First-principles data

## Pd2LaGe2 [I4/mmm, No. 139]
DFT (PBE) results
E_f: -0.8 eV/atom

## Al2Pt [I4/mcm, No. 140]
PET-OMat-S (machine-learned potential) results
E_f: -0.7 eV/atom
measured: Al2Pt (Fm-3m): formation enthalpy = -252 kJ/mol (quoted from the de Boer and Pretorius compilations)

## AgNi2Co3 [P-3m1, No. 164]
rSCAN results
remark: doubtful: it includes the strain energy of another functional's geometry
E_f: 0.2 eV/atom

## V3MnCa4O13 [R3m, No. 160]
PBE+U results
E_f: -2.7 eV/atom

## Ge2SbAsTe5 [P3m1, No. 156]
rSCAN results
remark: doubtful: it includes the strain energy of another functional's geometry
E_f: 0.0 eV/atom

## GaInSe2 [R3m, No. 160]
revPBE results
remark: doubtful: it includes the strain energy of another functional's geometry
E_f: -0.5 eV/atom

## PbCdSe2 [R-3m]
DFT-LDA results
E_f: -0.5 eV/atom

## Cu3Sr2O4Cl2 [I4/mmm, No. 139]
PW91 results
remark: doubtful
E_f: -1.7 eV/atom

## MnTiLa2O6 [Fm-3m, No. 225]
DFT-LDA results
E_f: -3.3 eV/atom

## Ga3Gd2Ge4 [Cmce, No. 64]
PBE+U results
E_f: -0.4 eV/atom

## W4Li3O12 [Im-3m, No. 229]
DFT-LDA results
remark: doubtful: it includes the strain energy of another functional's geometry
E_f: -2.5 eV/atom

## FePSe3 [R-3, No. 148]
DFT-LDA results
remark: doubtful: it includes the strain energy of another functional's geometry
E_f: -0.2 eV/atom